First-principles data

cubic TiAl7 (Fm-3m) (+2% biaxial strain in the (001) plane, other dimensions held) was studied in LDA, where its computed band gap equals 0.0 eV. trigonal Mg5HgS4Se2 (P3m1) (-4.5% biaxial strain in the (11-20) plane, other dimensions held) was studied in LDA, where its hole conductivity effective mass (directional harmonic mean) equals 0.476 m0. Within r2SCAN, tetragonal MgFePd6 (P4/mmm) (+2% biaxial strain in the (001) plane) is found to have a computed band gap of 0.0 eV. Within HISS, hexagonal LaV2 (P6/mmm) (remark: not the ground state; doubtful) is found to have a density of states N(E) averaged over approximately EF ± 0.2 eV of 1.088 states/eV per atom and a mean Fermi speed of 3.850 10⁵ m/s. Within rev-vdW-DF2, gamma-selenium(IV) oxide (Pmc2_1) (-3% biaxial strain in the (001) plane, other dimensions held) is found to have a computed minimum vertical band gap of 3.541 eV. monoclinic Ga2Se2S (Cm) (on the lattice of Sb2Se2S) was studied in r²SCAN+rVV10 (remark: doubtful: a control may not isolate what it is meant to, or may not be quite as described), where its computed minimum vertical band gap equals 0.852 eV. tetragonal SrPbSe2 (P4/mmm) was studied in PET-OMat-S (machine-learned potential), where its ΔHf equals -1.3 eV per atom. AuNi2InSn4 (P-3m1) (+1% biaxial strain in the (11-20) plane) was studied in PET-MAD-S 1.6 (machine-learned potential), where its volume equals 21 Å³ per atom. Within PET-OMat-S (machine-learned potential), tetragonal MnPt7 (I4/mmm) is found to have a ΔHf of -0.2 eV per atom. Within LDA, orthorhombic HfTa3CN2 (Imm2) is found to have a computed band gap of 0.0 eV. As measured, Na2CO3 (C2/m) has a volume of 11.39 Å³/atom (110 K, diffraction). Within r2SCAN, monoclinic Na2CO3 (soda ash) (P2_1/m) is found to have a volume of 12 Å³ per atom. tetragonal BaSrYTaO6 (I-4) was studied in r2SCAN, where its volume equals 15 Å³ per atom. rhombohedral sulphur (R-3) (at 0.5 GPa) was studied in HLE17, where its computed minimum vertical band gap equals 2.807 eV. cubic BaVO3 was studied in LDA (remark: doubtful), where its maximum atom-resolved spin moment equals 0.193 μB. Experimentally, IrAl (Pm-3m) has a formation enthalpy of -185.5 kJ/mol (powder, direct synthesis calorimetry). Within HSE06, B2 IrAl is found to have a ΔHf of -1.2 eV per atom. Within r2SCAN, Sr4Zn8SnGeSi6 (I-42m) (at 5 GPa) is found to have a density of states N(E) averaged over approximately EF ± 0.4 eV of 0.158 states/eV per atom.